DFT results

formula  symmetry  system  theory  remark  result  measured
Sr2ScNbO6  P4/mmm  -  r²SCAN  doubtful  hole mass (harmonic mean over directions) 1.465 m_e  -
ordered Cd₀.₄Zn₀.₆Se₀.₂Te₀.₈  R3m, No. 160  -0.8% uniaxial strain along [1-100]  LDA  -  hole mass (harmonic mean over directions) 0.203 m_e  -
ordered In₀.₄Ga₀.₆N  C2, No. 5  -  vdW-DF  -  hole mass (harmonic mean over directions) 0.147 m_e  -
WMo3Te8  Imm2  -1% biaxial strain in the (010) plane  r2SCAN+rVV10  -  hole mass (harmonic mean over directions) 0.647 m_e  -
Zn3S2Se  I-4m2  -1.5% biaxial strain in the (001) plane  GGA-PBEsol  -  hole mass (harmonic mean over directions) 0.310 m_e; energy relative to the unstrained cell 2.953 meV/atom; mean in-plane stress, positive in tension -1.371 GPa  -
ordered In₀.₇₅Ga₀.₂₅Te  I422, No. 97  -  r²SCAN  -  hole mass (harmonic mean over directions) 0.355 m_e  -
KInSe₂  I-42d, No. 122  -1% biaxial strain in the (001) plane  PBEsol+D3(BJ)  -  hole mass (harmonic mean over directions) 0.663 m_e  -
Ge₂SbS₂I₃  Cmcm, No. 63  at 1 GPa  LDA  doubtful  hole mass (harmonic mean over directions) 1.298 m_e  -
2H-WSe2  P63/mmc  +3% shear strain between [1-100] and [0001]  GGA-PBEsol  -  hole mass (harmonic mean over directions) 0.831 m_e  WSe2 (1H monolayer, P63/mmc): hole mass = 0.4 m_e (monolayer, doped, scanning SET compressibility)
Pb3HgTe4  R3m  -  r²SCAN  -  hole mass (harmonic mean over directions) 0.447 m_e  -
WMoSe4  -  sheet, +1% biaxial strain in its plane  PBE+SOC  -  hole mass (harmonic mean over directions) 0.450 m_e  -
CuC5N3H4S  P21  -  PBE+D3(BJ)  -  hole mass (harmonic mean over directions) 1.502 m_e  -
HfTi3O8  C2/m  +3% uniaxial strain along [010]  GGA-PBEsol  -  hole mass (harmonic mean over directions) 1.981 m_e; energy relative to the unstrained cell 10.67 meV/atom; uniaxial stress, positive in tension 10.49 GPa  -
CdSn₅S₆  Pm, No. 6  -0.75% biaxial strain in the (010) plane  r²SCAN  -  hole mass (harmonic mean over directions) 0.308 m_e  -
K₂CuAsCl₆  Fm-3m, No. 225  -  GGA-PBE  -  hole mass (harmonic mean over directions) 0.357 m_e  -
Pb2AlTaO6  P4/mmm  +0.5% biaxial strain in the (001) plane  r²SCAN  -  hole mass (harmonic mean over directions) 0.496 m_e; energy relative to the unstrained cell 0.536 meV/atom; mean in-plane stress, positive in tension 1.881 GPa  -
ordered InTe₀.₅Se₀.₅  -  ultrathin sheet, +2% biaxial strain in its plane  r²SCAN  -  hole mass (harmonic mean over directions) 0.650 m_e; energy relative to the unstrained cell 4.320 meV/atom; mean in-plane stress, positive in tension 0.607 N/m  -
Ga2B3N3P2  Cm  on the lattice of Al2B3N3P2  r²SCAN  -  hole mass (harmonic mean over directions) 0.368 m_e  -
ordered Mo₀.₅W₀.₅SSe  P-6m2, No. 187  +1.5% biaxial strain in the (0001) plane, other dimensions held  GFN1-xTB (tight binding)  -  hole mass (harmonic mean over directions) 1.010 m_e; energy relative to the unstrained cell 4.916 meV/atom; mean in-plane stress, positive in tension 2.811 GPa  -
CuBiS₂  Pnma, No. 62  +1.2% biaxial strain in the (001) plane  RPBE  -  hole mass (harmonic mean over directions) 3.590 m_e; energy relative to the unstrained cell 1.231 meV/atom; mean in-plane stress, positive in tension 0.691 GPa  -
orthorhombic SrSnO3  Pnma  -  PBE+D3  -  hole mass (harmonic mean over directions) 2.215 m_e  -
Na₆SiWO₈  P2, No. 3  +0.5% biaxial strain in the (100) plane  LDA  doubtful  hole mass (harmonic mean over directions) 2.792 m_e  -
Al2Se3  R3  -  LDA  -  hole mass (harmonic mean over directions) 1.123 m_e  -
cubic rubidium lead trichloride  -  at 0.5 GPa  vdW-DF2  -  hole mass (harmonic mean over directions) 0.198 m_e  -
Ba₂LaTaO₆  R-3, No. 148  +4.5% biaxial strain in the (0001) plane, other dimensions held  GGA-PBE  doubtful  hole mass (harmonic mean over directions) 2.787 m_e  -
BaPbN₂C₂S₂Cl₂  Pm, No. 6  -2.4% uniaxial strain along [010], other dimensions held  LDA  doubtful  hole mass (harmonic mean over directions) 0.876 m_e  -
Al6P5As  P3m1  -  PBE+D3  -  hole mass (harmonic mean over directions) 0.386 m_e  -
HfGeSi₂O₈  Imm2, No. 44  +2% biaxial strain in the (001) plane  GGA-PBEsol  -  hole mass (harmonic mean over directions) 1.676 m_e; energy relative to the unstrained cell 8.591 meV/atom; mean in-plane stress, positive in tension 7.199 GPa  -
ScInSiGeO₇  P1, No. 1  +2.4% biaxial strain in the (001) plane, other dimensions held  r2SCAN+D3(BJ)-ATM  -  hole mass (harmonic mean over directions) 2.244 m_e  -
ScTaO₄ (scandium orthotantalate)  P-4m2, No. 115  -  GGA-PBE  -  hole mass (harmonic mean over directions) 1.304 m_e  -
WS₂ (tungsten(IV) sulfide)  P6₃/mmc, No. 194  -1.5% uniaxial strain along [1-100]  PBE+D3(BJ)  -  hole mass (harmonic mean over directions) 0.655 m_e; energy relative to the unstrained cell 3.083 meV/atom; uniaxial stress, positive in tension -3.741 GPa  WS2 (single layer, P63/mmc): hole mass = 0.39 m_e (monolayer, film, 300 K, parabolic fit of ARPES bands)
Ce₂SnO₆  P-3m1, No. 164  -  BLYP+U  doubtful  hole mass (harmonic mean over directions) 2.167 m_e  -